| Crystal | Space group | System | Theory | Remark | Result | measured |
|---|---|---|---|---|---|---|
| indium monotelluride | R3m | - | PBE0@PBE | - | calculated smallest direct gap 1.166 eV | InTe (I4/mcm): band gap = 0.22 eV (polycrystal, optical absorption) |
| Ga2PAs | P3m1 | neutral As interstitial, 36-atom cell, from the pure elements | DFT (PBEsol) | - | E_f 3.05 eV | - |
| tungsten ditelluride | - | two-dimensional (2D) nanosheet | PET-OMat-S (machine-learned potential) | - | frequency of the highest optical mode at Γ in the computed cell 242.1 1/cm | - |
| epsilon-titanium hydride(1 0 1) surface | - | t_film = 7.6 Å | LDA (VWN) | doubtful: it includes the strain energy of another functional's geometry | E_surf 1.74 J m⁻² | - |